With PBE+D3(BJ), we obtain for Sn4S4SeTe3 in Pm, #6 a ΔHf of -0.20 eV/atom. With rev-vdW-DF2, we obtain for InB5N4As2 in Cm (remark: doubtful: the cell's symmetry or starting geometry may have kept it from a lower structure) a ΔHf of 0.02 eV/atom. With SCAN, we obtain for VSiC2 in P63mc (remark: doubtful: it includes the strain energy of another functional's geometry) a ΔHf of 0.01 eV/atom. Calculations on Mg2CrSeO8 in Amm2, #38 with PBEsol yield a ΔHf of -1.86 eV/atom. Calculations on GaAlAsSb in Pmm2, #25 with MACE-MPA-0 (machine-learned potential) yield a ΔHf of -0.27 eV/atom. With r²SCAN, we obtain for the Ni-Mo compound NiMo in Pm-3m, #221 a ΔHf of 0.34 eV/atom. With TPSS, we obtain for B1 carborundum (remark: doubtful: it includes the strain energy of another functional's geometry) a ΔHf of 0.33 eV/atom. When SiC (phase not stated) is measured, the formation enthalpy is -65.3 kJ/mol (298 K, marked uncertain). Calculations on ordered PbI0.25Br1.75 in Cm, #8 with r²SCAN yield a ΔHf of -1.14 eV/atom. Calculations on PtSi in Fm-3m with MS2 (remark: doubtful: it includes the strain energy of another functional's geometry) yield a ΔHf of -0.13 eV/atom. In experiments on PtSi (Pnma), the formation enthalpy is -120 kJ/mol (298.15 K). With LDA, we obtain for SnHfS2Se2 in P-3m1, #164 (remark: doubtful: it includes the strain energy of another functional's geometry) a ΔHf of -0.92 eV/atom. With MACE-MPA-0 (machine-learned potential), we obtain for HgZnSTe in P3m1, #156 a ΔHf of -0.36 eV/atom. Calculations on the lead tin niobium oxide Pb2SnNb3O9 in P4/mmm, #123 with PBE yield a ΔHf of -1.99 eV/atom. Calculations on SnSSe in P63mc, #186 with PET-OMat-S (machine-learned potential) (remark: doubtful: it includes the strain energy of another functional's geometry) yield a ΔHf of -0.08 eV/atom. Calculations on the manganese iron oxide Mn3Fe3O8 in R-3m, #166 with PBEsol (remark: not the ground state; doubtful: it includes the strain energy of another functional's geometry) yield a ΔHf of -1.48 eV/atom. With PBE+U, we obtain for Li3CrB2O6 in P21/c, #14 a ΔHf of -2.63 eV/atom. Calculations on Lu2Ge2O5 in P-3m1, #164 with PBE (remark: doubtful: it includes the strain energy of another functional's geometry) yield a ΔHf of -2.10 eV/atom. Calculations on the lanthanum titanium ruthenium oxide La2TiRuO6 in P4/mmm, #123 with SevenNet-0 (machine-learned potential) yield a ΔHf of -2.66 eV/atom. With LDA, we obtain for PbGeO4 in Cmmm, #65 (remark: doubtful: it includes the strain energy of another functional's geometry) a ΔHf of -1.48 eV/atom. Calculations on the Cu-Pt-Mn compound CuPtMn2 in F-43m, #216 with AM05 (remark: not the ground state; doubtful: it includes the strain energy of another functional's geometry) yield a ΔHf of 0.05 eV/atom. With PET-OMAD-S (machine-learned potential), we obtain for NiAs-type molybdenum mononitride in P63/mmc, #194 a ΔHf of -0.38 eV/atom. In the lab, MoN (phase not stated) shows a formation enthalpy of -70 kJ/mol. With PBE, we obtain for Pb2ZrSnO6 in I4mm (remark: doubtful: it includes the strain energy of another functional's geometry) a ΔHf of -2.02 eV/atom. With PBE+D3(BJ), we obtain for the tungsten tin sulfide WSnS4 in P2/m, #10 a ΔHf of -0.53 eV/atom. Calculations on ZrVC2 in R-3m with r²SCAN (remark: doubtful: it includes the strain energy of another functional's geometry) yield a ΔHf of -0.71 eV/atom. With PBEsol, we obtain for Hf2CN in Fd-3m, #227 a ΔHf of -1.57 eV/atom.